{"compound": "Sr4GeS5", "space_group": "I4", "system": "P = 2 GPa", "method": "DFT (r2SCAN)", "volume [Å³/atom]": 25.6}
{"compound": "MnNi3", "space_group": "R-3m", "method": "DFT-PBEsol", "volume [Å³/atom]": 10.8, "experiment": "MnNi3 (Pm-3m): volume 11.60 Å³/atom (diffraction)"}
{"compound": "VCuAl2", "space_group": "P4/mmm", "method": "r2SCAN-L", "volume [Å³/atom]": 13.4}
{"compound": "BaCaMo2O8", "space_group": "I-4", "method": "PET-OMat-S (machine-learned potential)", "volume [Å³/atom]": 15.5}
{"compound": "WIr2", "space_group": "Cmcm", "method": "DFT-PBEsol", "volume [Å³/atom]": 14.5}
{"compound": "Sr3Mg2As4", "space_group": "C2/m", "method": "rev-vdW-DF2", "volume [Å³/atom]": 26.9}
{"compound": "PtZn2Ga", "space_group": "P63/mmc", "method": "DFT (r2SCAN)", "volume [Å³/atom]": 15.6}
{"compound": "Ga6P2AsSb3", "space_group": "P3m1", "system": "+3.6% [0001] uniaxial strain", "method": "r2SCAN+SOC", "volume [Å³/atom]": 25.4}
{"compound": "MnNi2Ga", "space_group": "Fm-3m", "method": "hybrid DFT (HSE06)", "remark": "doubtful", "volume [Å³/atom]": 12.6}
{"compound": "TiCd2", "space_group": "P4/nmm", "method": "OFR2", "volume [Å³/atom]": 19.1}
{"compound": "MgZn3Ge2O8", "space_group": "Cm", "method": "rigid-ion Morse (force field)", "volume [Å³/atom]": 9.5}
{"compound": "Al3NP2", "space_group": "P3m1", "system": "at 5 GPa", "method": "DFT-PBEsol", "volume [Å³/atom]": 16.1}
{"compound": "B2 IrAl", "space_group": "Pm-3m", "system": "-2.25% [001] uniaxial strain", "method": "DFT (LDA)", "volume [Å³/atom]": 13.0}
{"compound": "NiGeO3", "space_group": "R3c", "method": "DFT (r2SCAN)", "remark": "not the ground state", "volume [Å³/atom]": 9.4}
{"compound": "AuCu6Si", "space_group": "P-6m2", "method": "PET-MAD-S 1.6 (machine-learned potential)", "volume [Å³/atom]": 12.4}
{"compound": "In3GaP4", "space_group": "R-3m", "method": "HISS", "volume [Å³/atom]": 19.3}